DFT results

PbZrO3 in P2_1/m, -2.4% uniaxial strain along [010]
functional: DFT-PBEsol
mean atomic volume: 13.5 Å³ per atom
experiment: unstrained PbZrO3 (Pbam): volume 14.25 Å³/atom (300 K, diffraction)

Pd2Ir3Ni2 in R3m
functional: DFT-r2SCAN
mean atomic volume: 13.4 Å³ per atom

ordered In0.4Ga0.6N in R3m, +0.5% uniaxial strain along [11-20]
functional: GFN1-xTB (tight binding)
mean atomic volume: 14.5 Å³ per atom

A15 V3Au in Pm-3n, -1% uniaxial strain along [001]
functional: DFT-PBEsol
mean atomic volume: 13.8 Å³ per atom
experiment: unstrained V3Au (Pm-3m): volume 15.57 Å³/atom (diffraction)

Cu2NbVO6 in R3, -3% uniaxial strain along [0001]
functional: DFT-PBEsol
mean atomic volume: 10.2 Å³ per atom

InB2 in P6/mmm
functional: DFT-r2SCAN
mean atomic volume: 11.8 Å³ per atom

Cu2SiSe3 in Cc
functional: MACE-MPA-0+D3(BJ) (machine-learned potential)
mean atomic volume: 20.3 Å³ per atom

La2STeH2 in P-3m1
functional: DFT-PBEsol
mean atomic volume: 19.5 Å³ per atom

Mg4LaGe3 in P4/mmm
functional: DFT-HSE06
mean atomic volume: 22.0 Å³ per atom

Cr2Mn4Al3 in P-3m1
functional: DFT-PBEsol
mean atomic volume: 11.5 Å³ per atom

Sc2HfNiCu2Al3 in Cm
functional: DFT-PBEsol
mean atomic volume: 15.9 Å³ per atom

RbMoTeO6 in P-31m
functional: SevenNet-0 (machine-learned potential)
mean atomic volume: 17.7 Å³ per atom

CF5NS2 in P-1, at 1.5 GPa
functional: HSE06+D3
mean atomic volume: 13.8 Å³ per atom
experiment: CF5NS2 (P-1) at ambient pressure: volume 15.72 Å³/atom (diffraction)

C16H11BrO in P2_1/c
functional: rVV10
mean atomic volume: 10.3 Å³ per atom
experiment: volume 10.64 Å³/atom (153 K, diffraction)

TiAuZn2 in P4/mmm
functional: DFT-PBEsol
mean atomic volume: 15.3 Å³ per atom

WSSe in P3m1
functional: r²SCAN+D3(BJ)
mean atomic volume: 19.2 Å³ per atom

ZrSe3 in P21/m, +1% biaxial strain in the (001) plane
functional: r²SCAN+D3(BJ)
mean atomic volume: 24.3 Å³ per atom
experiment: unstrained ZrSe3 (P21/m): volume 23.74 Å³/atom (diffraction)

LiVO3 in R-3
functional: PET-MAD-S 1.6 (machine-learned potential)
mean atomic volume: 9.7 Å³ per atom

Al2In2NPAs2 in Pmm2
functional: PET-OMAD-S (machine-learned potential)
mean atomic volume: 20.9 Å³ per atom

LaGaO3 in Imma
functional: DFT-r2SCAN
mean atomic volume: 11.8 Å³ per atom
experiment: LaGaO3 (Pnma): volume 11.78 Å³/atom (diffraction)

AuGaSTe in Cc
functional: DFT-PBEsol
mean atomic volume: 24.7 Å³ per atom

Be2CuScTe4 in I-42m
functional: DFT-PBEsol
mean atomic volume: 25.6 Å³ per atom

SrPd5Ge2 in Immm
functional: DFT-r2SCAN
mean atomic volume: 17.9 Å³ per atom

SeBr3 in Cm, at 1 GPa
functional: HSE06+D3
mean atomic volume: 30.5 Å³ per atom